DFT results

tetragonal Na4MgTe2Cl2 (I4/mmm), -1.5% [110] uniaxial strain by DFT (PBE) (remark: doubtful) => direction-averaged optical dielectric constant 4.582
tetragonal AlTaO4 (I-4m2), biaxial ε∥ = -3%, (001) plane by DFT (PBEsol) => direction-averaged optical dielectric constant 4.459, mean long-wavelength refractive index 2.112, linear birefringence (e-ray index minus o-ray index) 0.028
rocksalt MgSe (Fm-3m), biaxial ε∥ = +2.4%, (111) plane by DFT (PBEsol) => direction-averaged optical dielectric constant 6.691, mean long-wavelength refractive index 2.587, linear birefringence (e-ray index minus o-ray index) -0.006 [experimental value: unstrained MgSe (rock salt, Fm-3m): electronic permittivity = 5.9, refractive index = 2.44 (at 589 nm)]
trigonal Rb2PtC2 (P-3m1), in the K2PtC2 lattice by DFT (PBEsol) (remark: doubtful) => direction-averaged optical dielectric constant 7.887, mean long-wavelength refractive index 2.808
rutile TiO2, -0.8% [001] uniaxial strain by DFT (PBE) => direction-averaged optical dielectric constant 7.863, mean long-wavelength refractive index 2.804 [experimental value: unstrained TiO2 (rutile, P42/mnm): electronic permittivity = 7.37 (weighted mean over directions), refractive index = 2.903 (at 589 nm, higher of two principal indices)]
monoclinic RuFeS4 (P2/m), biaxial ε∥ = +0.5%, (010) plane by DFT (PBEsol) (remark: doubtful) => direction-averaged optical dielectric constant 19.52, mean long-wavelength refractive index 4.418
orthorhombic CaZn3O4 (Amm2) by DFT (PBE) (remark: doubtful) => direction-averaged optical dielectric constant 4.345, mean long-wavelength refractive index 2.084
orthorhombic Hf3Si3N8 (Imm2) by r2SCAN meta-GGA => direction-averaged optical dielectric constant 6.668, mean long-wavelength refractive index 2.582
In3GaP4 (P-43m) by DFT (PBEsol) (remark: doubtful) => direction-averaged optical dielectric constant 11.77, mean long-wavelength refractive index 3.431
2H-SiC (P63mc) by r2SCAN meta-GGA => direction-averaged optical dielectric constant 6.587, mean long-wavelength refractive index 2.567, linear birefringence (e-ray index minus o-ray index) 0.066 [experimental value: electronic permittivity = 6.51 (in the basal plane, long-wavelength limit of Cauchy fit to measured indices), refractive index = 2.6686 (2H, at 500 nm); SiC (α (4H or 6H)): size of the birefringence = 0.043 (single crystal, at 589 nm)]
chalcopyrite MgSiN2 (I-42d) by DFT (PBE) => direction-averaged optical dielectric constant 4.426, mean long-wavelength refractive index 2.104, linear birefringence (e-ray index minus o-ray index) 0.076
rocksalt PbTe, -1.2% [001] uniaxial strain by DFT (PBEsol) (remark: doubtful) => direction-averaged optical dielectric constant 32.18, mean long-wavelength refractive index 5.673 [experimental value: unstrained PbTe (Fm-3m): electronic permittivity = 32.8 (low temperature), refractive index = 5.5 (at 10600 nm, 298 K)]
trigonal ordered Sc0.5Al0.5N (P3m1) by AM05 => direction-averaged optical dielectric constant 5.915, mean long-wavelength refractive index 2.432, linear birefringence (e-ray index minus o-ray index) -0.004
ZnTe (F-43m), +2.25% biaxial strain in the (001) plane, other dimensions held by DFT (PBEsol) (remark: doubtful) => direction-averaged optical dielectric constant 9.288, mean long-wavelength refractive index 3.048 [experimental value: unstrained ZnTe (F-43m): electronic permittivity = 7.3 (optical dielectric constant); unstrained ZnTe (sphalerite, F-43m): refractive index = 2.71 (298 K, average between LO phonon and gap (n infinity))]
tetragonal Sr2ZrTiO6 (I4/m), -1% [001] uniaxial strain by r2SCAN+D3(BJ)-ATM => direction-averaged optical dielectric constant 4.833, mean long-wavelength refractive index 2.198, linear birefringence (e-ray index minus o-ray index) 0.022
rutile SnO2 (P42/mnm) by DFT-LDA (remark: doubtful) => direction-averaged optical dielectric constant 4.459, mean long-wavelength refractive index 2.112 [experimental value: electronic permittivity = 3.92 (rutile, low temperature), refractive index = 2 (at 589 nm)]